When ZrWAlC (P-6m2) is calculated with PBEsol, the elastic constant C33 is 285.6 GPa, the elastic constant C44 is 124.3 GPa, the Poisson's ratio (Hill average) is 0.241, the longitudinal speed of sound in a polycrystal is 6.000 km/s, the transverse speed of sound in a polycrystal is 3.504 km/s and the elastic Debye temperature is 471.8 K.
When ordered BeSe0.5S0.5 (P-4m2) (superlattice with 3/3 periodicity) is calculated with PBEsol, the mean lattice thermal conductivity at 300 K is 61.47 W/(m K), the lattice thermal conductivity across the c axis at 300 K is 74.44 W/(m K), the lattice thermal conductivity along the c axis at 300 K is 35.52 W/(m K) and the mean lattice thermal conductivity at 300 K with a single isotope of each element is 86.51 W/(m K).
We ran PBEsol on AgNO3 (R-3c) (with the lattice vectors of NaNO3) (remark: doubtful) and found that its mean electron effective mass is 2.32 electron masses.
When cubic Mg2Sn (biaxially strained by -1% in the (001) plane) is calculated with PET-OMat-S (machine-learned potential), the energy relative to the unstrained cell is 1.029 meV/atom and the mean in-plane stress, positive in tension is -0.639 GPa.
When ZrPtGe (F-43m) (biaxially strained by -1% in the (111) plane) is calculated with PBEsol, the volume is 19.0 Å³ per atom. In the lab, unstrained ZrPtGe (Pnma) shows a volume of 16.91 Å³/atom (295 K, diffraction).
We ran PBEsol on wurtzite ZnO (P63mc) (-0.5% biaxial strain in the (0001) plane) and found that its shear modulus (Hill average) is 39.05 GPa, its Young's modulus (Hill average) is 107.8 GPa, its elastic constant C11 is 204.2 GPa, its elastic constant C12 is 129.1 GPa and its elastic constant C13 is 115.0 GPa. Experiment gives unstrained ZnO (P63mc) a Young's modulus of 120 GPa (303 K) and a C13 of 105.1 GPa (single crystal, 300 K). Experiment gives unstrained ZnO (hexagonal, P63mc) a C12 of 117.7 GPa. Experiment gives unstrained ZnO (wurtzite, P63mc) a shear modulus of 46 GPa (Voigt average from measured single-crystal stiffnesses). Experiment gives unstrained ZnO (zincite, P63mc) a C11 of 209.7 GPa (single crystal, 298 K).
We ran PBE on NbSiAs (P4/nmm) (biaxially strained by +2% in the (001) plane) and found that its volume is 16.8 Å³ per atom. When unstrained NbSiAs (P4/nmm) is measured, the volume is 16.04 Å³/atom (diffraction).
When CdCSe3 (R-3c) is calculated with LDA, the volume is 21.8 Å³ per atom.
We ran PBE on fcc Pt and found that its density of states within about 0.4 eV of the Fermi level is 1.551 states/eV per atom.
When MgTiSe3 (R-3) is calculated with r2SCAN0, the calculated band gap is 1.93 eV.
When ordered In0.75Ga0.25P (P-43m) is calculated with LDA, the mean electron effective mass is 0.06 electron masses.
We ran PBEsol on ordered Cd0.5Zn0.5Te (P3m1) and found that its elastic Debye temperature is 184.7 K.